Calculated properties

SnGe4S3Te2 in #160, (0001)-plane biaxial strain: +0.8% by PBEsol → volume 23.0 Å³ per atom
bismuth monoiodide in #221 by r2SCAN+D3(BJ) → volume 32.2 Å³ per atom; vs experiment: BiI (C2/m): volume = 39.78 Å³/atom (diffraction)
Hf2B3C in #44, uniaxial strain ε = -3% along [010] by r2SCAN → volume 9.4 Å³ per atom
SnSi7C3Ge5 in #160 by HSE06 → volume 17.7 Å³ per atom
BaNi3O4 in #65 by PET-OMat-S (machine-learned potential) (remark: not the ground state) → volume 15.0 Å³ per atom
carbon dioxide in #136, external pressure of 1 GPa by PBEsol+D3 → volume 12.8 Å³ per atom; vs experiment: CO2 (Pa-3) at ambient pressure: volume = 14.82 Å³/atom (150 K, diffraction)
CSe2 in P42/mnm by r2SCAN+D3(BJ) → volume 30.7 Å³ per atom
Au2SnBi in #59 by PBEsol → volume 23.7 Å³ per atom
CdZn6Se7 in #160, (0001)-plane biaxial strain: -0.75% by HSE06 → volume 23.7 Å³ per atom
CsLaS2 in #194 by PBEsol → volume 31.4 Å³ per atom
FePbTeO6 in P-31m by PET-OMat-S (machine-learned potential) → volume 16.1 Å³ per atom
Zr8CoNiGa2 in #89 by MACE-MPA-0 (machine-learned potential) → volume 19.5 Å³ per atom